{"compound": "tetragonal BaCs2Ge4", "space_group": "P-4m2, No. 115", "method": "r2SCAN+rVV10", "largest atomic magnetic moment [μ_B]": 0.03, "μ_0M_s [T]": 0.02, "absolute spin polarisation at the Fermi level [%]": 39, "magnetic energy difference ΔE = E_other − E_FM (lowest-energy other order) [meV per magnetic atom]": 6}
{"compound": "monoclinic C2Sr", "method": "r²SCAN", "calculated VBM–CBM gap [eV]": 2.53}
{"compound": "CsK4CuO3", "space_group": "P4/mmm", "system": "no spin", "method": "r²SCAN", "mass density [g cm⁻³]": 3.31}
{"compound": "orthorhombic F3IO", "space_group": "P212121, No. 19", "method": "HSE06+D3", "net magnetic moment μ [μB/atom]": 0.00}
{"compound": "orthorhombic Bi2Se3", "space_group": "Pnma", "method": "a Pourbaix diagram (r2SCAN+rVV10, with tabulated energies of ions and oxides)", "maximum percentage of non-O, non-H atoms lost to dissolution or gas evolution at pH 7 from −0.7 to 0.7 V [%]": 60, "volume of O-bearing solid corrosion products normalised to the parent volume where the parent is least stable in the −0.7 to 0.7 V window at pH 7": 0.0, "highest energy above the Pourbaix hull at pH 7 for potentials from −0.7 to 0.7 V [eV per atom]": 0.82}
{"compound": "tetragonal PdSe4SnTl2", "space_group": "I4/mcm, No. 140", "system": "element: Tl", "method": "PBEsol, harmonic", "lowest zone-centre optic phonon wavenumber calculated with PBEsol (negative when imaginary) [1/cm]": 17, "highest zone-centre vibrational frequency in PBEsol neglecting LO–TO splitting [1/cm]": 252, "lowest cell-doubling zone-boundary phonon frequency from PBEsol (imaginary frequencies given as negative) [1/cm]": 11, "largest imaginary phonon frequency from PBEsol (shown as negative, 0 if none) [1/cm]": 0, "maximum phonon frequency (PBEsol) [1/cm]": 257, "mean vibrational frequency calculated with the PBEsol functional [1/cm]": 108}
{"compound": "monoclinic CdCuO2", "space_group": "C2, No. 5", "method": "r²SCAN", "average volume per atom [Å³/atom]": 12.1}
{"compound": "rhombohedral Cl3EuK", "space_group": "R-3, No. 148", "method": "r2SCAN+rVV10", "remark": "the magnetic order is undecided", "net magnetic moment μ [μB/atom]": 1.40}